DFT results

compound & symmetry & system & functional & remark & result & measured \\
\hline
cubic ZnTe & F$\bar{4}$3m, no. 216 & biaxial ε$_∥$ = +2.4%, (001) plane & PBE0@PBE & - & calculated band gap 2.66 eV & unstrained ZnTe (zincblende, F-43m): band gap = 2.28 eV (300 K) \\
orthorhombic NbMo$_4$ & Fmmm, no. 69 & - & DFT-PBE & - & volume 16.2 Å³/atom & - \\
Ti3SiO4 & Imm2 & - & DFT-PBEsol & - & volume 10.2 Å³/atom & - \\
BaCl2 & P-62m & - & PBE0@PBE & - & calculated smallest direct gap 6.621 eV & - \\
trigonal S & P3$_1$21, no. 152 & - & DFT-PBEsol & without LO-TO splitting & top optical phonon 473 cm-1 & S (Fddd): highest zone-centre phonon = 476.8 cm⁻¹ (vibrational spectroscopy below 20 K) \\
cubic CoSn & Pm$\bar{3}$m, no. 221 & - & DFT (LDA) & - & energy of formation 0.14 eV/atom & CoSn (P6/mmm): formation enthalpy = -7 kcal/mol (298 K) \\
orthorhombic InGaAsSb & Pmm2, no. 25 & - & MACE-MPA-0 (machine-learned potential) & without LO-TO splitting & top optical phonon 212 cm-1 & - \\
trigonal Ge$_2$SbGaTe$_5$ & P3m1, no. 156 & - & rev-vdW-DF2 & - & lattice constant a 4.194 Å; lattice constant c 16.71 Å; density 6.359 g/cm³; mean distance to the nearest neighbour 2.926 Å; shortest distance from Ge to its first shell of neighbours 2.930 Å; longest distance from Ge to its first shell of neighbours 3.000 Å & - \\
orthorhombic FeNiB$_2$ & Amm2, no. 38 & +1.5% strain along the [100] axis, no transverse cell relaxation & DFT-PBE & - & net moment 0.29 μB/atom & - \\
39R-SiC & R3m & +2.25% uniaxial strain along [0001], other dimensions held & Tersoff (force field) & - & energy relative to the unstrained cell 8.621 meV/atom; uniaxial stress, positive in tension 11.66 GPa & - \\
rhombohedral TaAsCl & R3m, no. 160 & - & DFT (LDA) & - & density of states within about 0.2 eV of the Fermi level 0.460 states/eV per atom & - \\
monoclinic B$_5$AlN$_3$Sb$_3$ & Pm, no. 6 & - & PET-OMAD-S (machine-learned potential) & - & shear modulus (Hill average) 30.34 GPa; Young's modulus (Hill average) 80.32 GPa & - \\
hcp Nb & P6$_3$/mmc, no. 194 & - & DFT-r2SCAN & doubtful: it includes the strain energy of another functional's geometry & energy relative to the fcc structure -15.69 meV/atom & - \\
tetragonal Sc$_2$PCl$_3$ & P4/mmm, no. 123 & same cell size and shape as Sc$_2$PBr$_3$ & DFT-PBE & - & mean distance to the nearest neighbour 2.670 Å; mean distance from the Cl site to its first shell of neighbours 2.675 Å & - \\
rock-salt AlAs & Fm-3m & - & DFT-PBEsol & - & density of states within about 0.2 eV of the Fermi level 0.396 states/eV per atom; mean Fermi velocity 7.587 10⁵ m/s; energy relative to the Pa-3 structure 77.38 meV/atom & - \\
K2S3 & Cmc21 & +1.5% biaxial strain in the (001) plane & PET-OMAD-S (machine-learned potential) & - & energy relative to the unstrained cell 1.232 meV/atom; mean in-plane stress, positive in tension 0.521 GPa & - \\